- orthorhombic LiCaAs in Pnma: r2SCAN, averaged at 300 K mean hole mass 0.44 mₑ
- double perovskite Ba<sub>2</sub>MgTeO<sub>6</sub>: a calculation of effective masses (r2SCAN on HSE06's structure, without spin-orbit coupling) mean hole mass 2.13 mₑ, density-of-states mass of the electrons 0.38 mₑ, electron mass in the lightest direction 0.38 mₑ, electron mass in the heaviest direction 0.38 mₑ, electrons' distance to the next band at their edge 2.64 eV, density-of-states mass of the holes 7.03 mₑ
- orthorhombic TlAgSe in Pnma: r2SCAN+rVV10, averaged at 300 K mean hole mass 0.62 mₑ
- hexagonal NaNbN<sub>2</sub> in P6<sub>3</sub>/mmc: r2SCAN+rVV10, averaged at 300 K mean hole mass 0.67 mₑ
- half-Heusler HfIrSb: r2SCAN+rVV10, averaged at 300 K mean hole mass 0.51 mₑ
- cesium tin(IV) iodide double perovskite: r2SCAN, averaged at 300 K mean hole mass 1.305 mₑ
- hexagonal LuAuO<sub>2</sub> in P6<sub>3</sub>/mmc: r2SCAN, averaged at 300 K mean hole mass 0.92 mₑ
- cubic Rb<sub>2</sub>Sn<sub>2</sub>Te<sub>3</sub> in I2<sub>1</sub>3: PBE, averaged at 300 K mean hole mass 0.92 mₑ
- 2H-tungsten disulfide: r2SCAN+D4, averaged at 300 K mean hole mass 0.68 mₑ; vs expt.: WS2 (single-layer 2H, P63/mmc): hole mass = 0.45 m_e (monolayer, doped, 85 K, ARPES)
- orthorhombic Ca<sub>3</sub>SnS<sub>4</sub> in Pmmm: a calculation of effective masses (r2SCAN on HSE06's structure, without spin-orbit coupling) mean hole mass 0.29 mₑ, density-of-states mass of the electrons 0.837 mₑ, electron mass in the lightest direction 0.441 mₑ, electron mass in the heaviest direction 0.479 mₑ, electrons' distance to the next band at their edge 1.36 eV, density-of-states mass of the holes 0.418 mₑ
- cubic PtSbP in P2<sub>1</sub>3: a calculation of effective masses (r2SCAN on HSE06+D3's structure, without spin-orbit coupling) mean hole mass 0.22 mₑ, density-of-states mass of the electrons 3.70 mₑ, electron mass in the lightest direction in r2SCAN 1.27 mₑ, electron mass in the heaviest direction 1.27 mₑ, electrons' distance to the next band at their edge 0.03 eV, density-of-states mass of the holes 1.24 mₑ
- rhombohedral CaZn<sub>2</sub>O<sub>3</sub> in R3m: r2SCAN, averaged at 300 K mean hole mass 3.252 mₑ